DFT results

At the r2SCAN level, vacancy-ordered double perovskite Cs2SnCl6 shows a volume of 32.0 A^3/atom. Experiment gives it a volume of 30.78 Å³/atom (diffraction).
At the r2SCAN+U level, lithium manganese chloride (LiMnCl4) (space group Fdd2) shows an enthalpy of formation of -1.51 eV per atom.
At the HSE06 level, guanajuatite (Bi2Se3) shows a calculated band gap of 1.54 eV. Experimentally, Bi2Se3 (phase not stated) has a band gap of 0.3 eV (approximate value).
At the r2SCAN level, rubidium manganese copper phosphide (RbMn2CuP2) (space group I4/mmm) shows a largest atomic magnetic moment of 3.92 μB, a magnetization of 0.00 T and an energetic preference for ferromagnetism over the lowest-lying alternative ordering of -445.3 meV per magnetic atom.
According to r2SCAN+U, Fe2OF3 (space group P2_1) has a magnetic moment per atom of 0.00 Bohr magnetons per atom.
At the r2SCAN level, actinium copper oxide (Ac2Cu2O5) (space group P4_2/mmc) shows a D_calc of 8.97 g/cm³, a decomposition energy ΔEd (compound minus competing phases) of 14 meV atom⁻¹ and an atomisation energy per atom of 5.56 eV per atom.
According to r2SCAN, Cu3Si (space group I4/mmm) has a modulus of elasticity in shear of 66 GPa and a tensile modulus of 176 GPa.
According to r2SCAN, K2CuFeF6 (space group Fm-3m) has a calculated band gap of 0.00 eV.
At the HSE06 level, MgSeO4 (space group Cmcm) shows a calculated lowest direct bandgap of 5.45 eV.
At the vdW-DF-cx level, magnesium aluminum hydride (MgAl2H8) (space group C2) shows a D_calc of 1.25 g/cm³ and a decomposition energy ΔEd (compound minus competing phases) of 76 meV atom⁻¹. Experimentally, MgAl2H8 (P-3m1) has a density of 1.1 g/cm³.
At the PBE level, MgCuGe (space group P4/nmm) shows a D_calc of 5.27 g/cm³, a decomposition energy ΔEd (compound minus competing phases) of 1 meV atom⁻¹, an atomisation energy per atom of 3.10 eV per atom and a density of states at the Fermi energy of 0.30 per eV per atom.
According to r2SCAN, Sc4AlAs (space group I4mm) has a largest atomic magnetic moment of 0.22 μB, a magnetization of 0.09 T, a spin polarization ratio at the Fermi energy (absolute value) of 25 % and an energetic preference for ferromagnetism over the lowest-lying alternative ordering of 6 meV per magnetic atom.
According to r2SCAN, sodium tin oxide (Na2SnO2) (space group P2_12_12_1) has a D_calc of 4.00 g/cm³, a decomposition energy ΔEd (compound minus competing phases) of 45 meV atom⁻¹ and an atomisation energy per atom of 3.77 eV per atom.
According to r2SCAN+rVV10, barium iron arsenide (BaFe2As2) (space group I4/mmm) has a calculated band gap of 0.00 eV. Experimentally, BaFe2As2 (phase not stated) has a band gap of 0 eV (a metal, no gap).
At the PBEsol+DMFT at 600 K with a fixed double counting level, Ti4FeGeSb2 (space group I4/mcm) (double counting: fixed, kelvin: 600) shows a smaller of the magnetic-ion shares of the valence and conduction band edge states in DMFT, taken as 0 when no gap exists or a wide band sets it of 0.0 %.
At the r2SCAN+rVV10 level, zirconium chloride (ZrCl) (space group P-3m1) shows a volume of 22.1 A^3/atom. Experiment gives ZrCl (R-3m) a volume of 22.37 Å³/atom (diffraction).